DFT results

| Compound | Symmetry | System | Functional | Remark | Largest single-site spin moment (m_max) [Bohr magnetons] | experiment |
|---|---|---|---|---|---|---|
| La2CrMoO8 | C2 | +3% uniaxial strain along [001] | AM05 | - | 1.640 | - |
| defect chalcopyrite MnGa2Se4 | - | - | DFT-r2SCAN | - | 4.436 | ordered moment 4.8 μB (for Mn, neutron powder diffraction at 4.2 and 3 K) |
| Ni2GeO4 | Fd-3m | at 4 GPa | HSE12s | - | 1.788 | Ni2GeO4 (cubic, Fd-3m) at ambient pressure: ordered moment 2.2 μB (for Ni, 4.2 K) |
| CoPtF6 | R-3 | +1.6% biaxial strain in the (10-10) plane | revM11 | - | 2.805 | - |
| AgCuMnSiTe4 | I-4, No. 82 | - | r2SCAN+rVV10 | - | 4.493 | - |
| As2CuO4 | P4/ncc, No. 130 | - | mBEEF | not the ground state | 0.626 | - |
| AgFe2IO6 | R3, No. 146 | - | DFT-r2SCAN | - | 3.876 | - |
| NiO (nickel oxide) | R-3m, No. 166 | - | HISS | - | 1.733 | ordered moment 1.94 μB (for Ni, 2 K, neutron powder diffraction) |